First-principles data

According to HSE06@PBE, ordered Ga₀.₇₅Al₀.₂₅Sb (P3m1, trigonal) has a theoretical minimum vertical band gap of 0.732 eV.

According to HSE06@PBE, ZrSiO4 (I41/amd) has a theoretical minimum vertical band gap of 7.222 eV.

At the PBE level, a monoclinic HfO₂(010) slab (d_slab = 5.2 Å) shows a theoretical minimum vertical band gap of 2.266 eV. Measurements on bulk HfO2 (monoclinic, P21/c) find a smallest direct gap of 5.61 eV (powder, 300 K, diffuse reflectance).

At the PBE+D4 level, the (11-20) surface of Na2ClBr (R-3m) (15.9 Å film) shows a theoretical minimum vertical band gap of 4.080 eV.

According to LDA, an AgInSe₂(112̄0) slab (P3m1, trigonal) (d_slab = 4.3 Å) has a theoretical minimum vertical band gap of 1.845 eV. Measurements on bulk AgInSe2 (chalcopyrite, I-42d) find a band gap of 1.24 eV (300 K).

At the PBEsol level, an ordered Ga₀.₅Al₁.₅O₃(112̄0) slab (R3̄, rhombohedral) (d_slab = 9.7 Å) shows a theoretical minimum vertical band gap of 3.142 eV. Experiment gives Ga0.5Al1.5O3 (alloy, R-3c) a band gap of 7.88 eV (film, XPS energy-loss onset).

At the LAK level, an α-GeTe(112̄0) slab (R3m, rhombohedral) (d_slab = 4.2 Å) shows a theoretical minimum vertical band gap of 0.859 eV.

At the PBEsol level, the (10-10) surface of 2H-SiC (P63mc) (5.3 Å film, hydrogen-capped) shows a theoretical minimum vertical band gap of 3.409 eV. In experiments on bulk SiC (cubic, F-43m), the smallest direct gap is 6.0 eV (300 K).

According to HSE06@PBE, a 2D slab of ZrSSe (C2/m, monoclinic) (1 ML) has a theoretical minimum vertical band gap of 1.626 eV.

According to LAK, the (001) surface of rock-salt CdS (Fm-3m) (8.1 Å film) has a theoretical minimum vertical band gap of 2.234 eV. Experiment gives bulk CdS (wurtzite, P63mc) a band gap of 2.42 eV (at Γ).

At the HSE06@PBE level, the (11-20) surface of MgCd2ZnS4 (P3m1) (6.0 Å film) shows a theoretical minimum vertical band gap of 3.396 eV.

According to PBE, a Cs₃RbBr₂I₂(101̄0) slab (R3̄m, rhombohedral) (d_slab = 7.4 Å) has a theoretical minimum vertical band gap of 2.669 eV.

According to PBE, a Pb₄SnS₄Se(100) slab (I4mm, tetragonal) (d_slab = 6.4 Å) has a theoretical minimum vertical band gap of 0.958 eV.

According to HSE06, InGa₂AlSb₄ (R3m, rhombohedral) has a theoretical minimum vertical band gap of 0.584 eV.

At the PBEsol level, a (10-10) film of InSb (about 12 Å thick, with As for the outermost Sb) shows a theoretical minimum vertical band gap of 0.513 eV.

At the MS2 level, In₂AlAs₂Sb (Imm2, orthorhombic) shows a theoretical minimum vertical band gap of 0.305 eV.

At the HSE06 level, an alpha-CsCl(110) slab (d_slab = 14.1 Å) shows a theoretical minimum vertical band gap of 5.418 eV. Measurements on bulk CsCl (Pm-3m) find a band gap of 8.2 eV.

At the LDA level, a Ta₂O₅(001) slab (C2/m, monoclinic) (d_slab = 3.4 Å) shows a theoretical minimum vertical band gap of 0.918 eV. In the lab, bulk Ta2O5 (Amm2) shows a band gap of 4.0 eV (powder, diffuse reflectance).

According to r²SCAN+D3(BJ), a 2D slab of BiSbI₆ (P312, trigonal) (3-layer) has a theoretical minimum vertical band gap of 2.299 eV.

According to HSE06, the (11-20) surface of Ga4AlP5 (R3m) (7.7 Å film) has a theoretical minimum vertical band gap of 2.380 eV.

According to PBE, a BaCP₂(101̄0) slab (R3̄m, rhombohedral) (d_slab = 7.5 Å) has a theoretical minimum vertical band gap of 1.115 eV.

At the PBEsol level, a Cd₆Te₅Se(101̄0) slab (P31m, trigonal) (d_slab = 20.8 Å) shows a theoretical minimum vertical band gap of 0.884 eV.

At the rev-vdW-DF2 level, Ge2SSe (P21/m) shows a theoretical minimum vertical band gap of 1.075 eV. As measured, Ge2SSe (alloy, Pnma) has a smallest direct gap of 1.38 eV (polarised absorption and photoreflectance).

According to LDA (VWN), BN (Fmm2, orthorhombic) has a theoretical minimum vertical band gap of 4.364 eV. Measurements on BN (hexagonal (h-BN), P63/mmc) find a smallest direct gap of 6.4 eV (film, 300 K, photocurrent spectroscopy).